DFT (PBE) run on B1 N1 [F-43m, no. 216], +3% axial strain in the [110] direction finished: calculated smallest direct gap = 8.232 eV; vs expt.: B1 N1 (hexagonal (layered), P63/mmc): smallest direct gap 6.42 eV (film, 300 K, photocurrent excitation spectroscopy)
HSE06@PBE run on MgCdS2 [P-4m2], +3% biaxial strain in the (001) plane finished: calculated smallest direct gap = 3.042 eV
DFT (PBEsol) run on hcp Re, at 2 GPa finished: volume = 14.5 Å³ per atom; vs expt.: Re (P63/mmc) at ambient pressure: volume 14.71 Å³/atom (diffraction)
DFT (PBEsol) run on Bi2 Cl1 O4 Y1 [P4/mmm, no. 123] finished: lowest optical phonon at the zone centre (negative if imaginary) = 56.72 cm⁻¹, mean lattice thermal conductivity at 300 K = 7.216 W/(m K), lattice thermal conductivity across the c axis at 300 K = 10.21 W/(m K), lattice thermal conductivity along the c axis at 300 K = 1.231 W/(m K), mean lattice thermal conductivity at 300 K with a single isotope of each element = 7.238 W/(m K)